First-principles data

r²SCAN gives ZrTiNbGa (No. 35) a volume per atom of 18 A^3/atom.

GGA-PBEsol predicts that LiO (P42/mnm) (at 3 GPa) has a volume per atom of 9 A^3/atom. Measurements on LiO (P63/mmc) at ambient pressure find a volume of 8.47 Å³/atom (diffraction).

SevenNet-l3i5 (machine-learned potential) predicts that Ti2Ta5W (No. 5) has a volume per atom of 18 A^3/atom.

HSE predicts that NbVF6 (No. 139) (under uniaxial strain of +1% in the [110] direction) has a volume per atom of 17 A^3/atom.

r2SCAN+rVV10 predicts that BT2 (No. 5) has a volume per atom of 13 A^3/atom. As measured, it has a volume of 12.70 Å³/atom (293 K, diffraction).

B3LYP predicts that Sr2Sn3O8 (C2/m) has a volume per atom of 15 A^3/atom.

HSE03 gives Mn2FeGe (No. 216) (remark: doubtful) a volume per atom of 15 A^3/atom.

MACE-MPA-0 (machine-learned potential) gives Ta2GaC (No. 160) a volume per atom of 14 A^3/atom.

SevenNet-0 (machine-learned potential) gives TaVMo2 (No. 12) a volume per atom of 16 A^3/atom.

PET-OMAD-S (machine-learned potential) predicts that AuInSn (No. 216) has a volume per atom of 24 A^3/atom.

mBEEF predicts that NiCuZnAl (F-43m) has a volume per atom of 12 A^3/atom.

GGA-PBEsol gives HfMnCoGe (No. 216) a volume per atom of 13 A^3/atom.

HISS gives Pb2HfZrO6 (P1) a volume per atom of 14 A^3/atom.

GGA-PBEsol predicts that MnNiIrSn (No. 47) has a volume per atom of 14 A^3/atom.

r2SCAN+SOC predicts that Pd2Cl5F3 (No. 8) has a volume per atom of 19 A^3/atom.

r2SCAN+SOC predicts that HfNbCSn (P-6m2) has a volume per atom of 16 A^3/atom.